Calculated properties

| crystal | space group | system | theory | remark | result | measured |
|---|---|---|---|---|---|---|
| monoclinic Mg2Sn2P3As | C2, #5 | Au on the Mg site, substitution level 1/12 | HSE06 | - | energy of substitution 2.28 eV | - |
| tetragonal ordered RbCl0.8I0.2 | I4/mmm, #139 | - | WC | - | reciprocal of the direction-averaged inverse hole effective mass 0.989 mₑ | - |
| Au8Al | C2/m | (100) surface, 17.6 Å film | PBEsol | - | mean distance to the closest neighbouring atom 2.773 Å; geometric slab thickness excluding atomic radii 15.93 Å; shortest interatomic distance d_min 2.647 Å | - |
| hexagonal CaBSi | P-6m2, #187 | - | HSE06 | - | calculated bandgap energy 0.00 eV | - |
| tetragonal Y2HfN3 | I4/mmm, #139 | - | PBEsol | - | c33 429.2 GPa; c44 137.5 GPa; ν (Hill average) 0.204; speed of sound (longitudinal, polycrystalline) 6.890 km/s; transverse wave speed cT in a polycrystalline solid 4.200 km/s; Debye temperature ΘD from the average sound velocity 584.7 K | - |
| rhombohedral BaSrTl2I6 | R3, #146 | - | vdW-DF-cx | doubtful: it includes the strain energy of another functional's geometry | formation energy from the elements -1.54 eV/atom | - |
| MnCu2Zn6 | C2/m | (010) surface, 5.7 Å film | HSE06 | not the ground state | N(E) within ~0.2 eV of EF 0.313 states/eV per atom; spin polarization ratio near the Fermi energy -15.27 %; maximum local spin moment 4.312 μB | - |
| trigonal Ga4NP3 | P3m1, #156 | neutral P-on-Ga antisite (site 2 of 4), supercell size: 32 atoms, reference: pure elements | LDA | doubtful: it includes the strain energy of another functional's geometry | E_form 1.17 eV | - |
| FeAsTe | P21/c | (010) surface, 9.1 Å film | SevenNet-l3i5 (machine-learned potential) | - | surface energy per unit area 0.78 J/m2 | - |
| monoclinic Ba5SnS6 | C2/m, #12 | (010) face, d_slab = 6.6 Å | r²SCAN | - | calculated min. direct gap 1.514 eV | - |
| tetragonal NpAs2 | P4/nmm, #129 | (100) face, d_slab = 3.9 Å | r²SCAN | - | workfunction 4.76 eV | - |
| triclinic InGa3Al4N8 | P1, #1 | neutral Al-on-Ga antisite (site 2 of 3), 32-site supercell | r²SCAN | - | average outward movement of the atoms coordinating the defect site -0.050 Å; maximum atomic displacement in the host lattice 0.054 Å | - |
| Ta4SbS7 | P-3m1 | far pair | HSE06+D3(BJ) | - | N(E) within ~0.4 eV of EF 0.481 states/eV per atom | - |
| rhombohedral ordered In0.75Ga0.25Te | R-3m, #166 | (11-20) face, d_slab = 8.6 Å | PBEsol | - | N(E) within ~0.2 eV of EF 0.362 states/eV per atom | - |
| monoclinic VSiO3 | C2/c, #15 | (001) face, d_slab = 9.9 Å | r²SCAN | not the ground state | mean distance to the closest neighbouring atom 1.706 Å; geometric slab thickness excluding atomic radii 8.443 Å; shortest interatomic distance d_min 1.592 Å | - |
| cubic Ir7Pt | Fm-3m, #225 | neutral Ir vacancy (next to 12 Ir), 32-site supercell | r²SCAN | - | N(E) within ~0.4 eV of EF 1.062 states/eV per atom | - |
| SnTaO3 | C2 | (100) surface, 7.7 Å film | PBEsol | - | ionization energy 5.71 eV | - |
| trigonal CoAs2O6 | P-31m, #162 | (10-11) face, d_slab = 12.1 Å | EV93 | not the ground state | electron affinity χ 4.99 eV | - |
| Sr5As3 | P63/mcm | La substituting for Sr (14-fold site), 1 in 30 | r²SCAN | - | lattice parameter a 8.991 Å; c 7.324 Å; doped-site bond distance d_avg, averaged over the 14 nearest neighbours 3.582 Å; relative change in volume per atom -0.057 % | - |
| rhombohedral Ba8Sr6Ir | R-3, #148 | (0001) face, d_slab = 14.1 Å | PET-OMAD-S (machine-learned potential) | - | surface energy per unit area 0.17 J/m2 | - |
| cubic LiZrNiIn | F-43m, #216 | neutral Ni vacancy, supercell size: 32 atoms, reference: pure elements | MACE-MPA-0+D3(BJ) (machine-learned potential) | - | E_form 2.21 eV | - |
| tetragonal ordered InAs0.5Sb0.5 | I-42d, #122 | (110) face, d_slab = 13.4 Å | r²SCAN+SOC | doubtful: it includes the strain energy of another functional's geometry | surface energy per unit area 0.50 J/m2 | - |
| rhombohedral Zr2InN | R-3m, #166 | - | PBEsol | - | N(E) within ~0.2 eV of EF 0.432 states/eV per atom; average Fermi velocity 3.784 10⁵ m/s | - |
| cubic MnCo2Ge | Fm-3m, #225 | - | LDA | - | N(E) within ~0.4 eV of EF 0.507 states/eV per atom; spin polarization ratio near the Fermi energy 29.24 %; maximum local spin moment 2.883 μB | ordered moment = 3.25 μB (for Mn, XMCD) |